First-principles data

monoclinic LiYCSe (space group #12) was studied in r²SCAN+rVV10, where its energy of formation equals -1.24 eV/atom.

rhombohedral Ti3B4C (space group #166) was studied in r2SCAN, where its volume equals 8.9 Å³/atom.

In the lab, PbI2 (P63mc) shows a band gap of 2.44 eV (nanostructure, 27 nm, band-edge photoluminescence peak wavelength). Within an optimally tuned hybrid with spin-orbit coupling, 4H-lead(II) iodide is found to have a calculated band gap of 2.61 eV.

Na2TiO3 (space group C2/c) was studied in r²SCAN, of the electrons alone, at long wavelengths, where its refractive index equals 1.767 and its birefringence equals 0.245.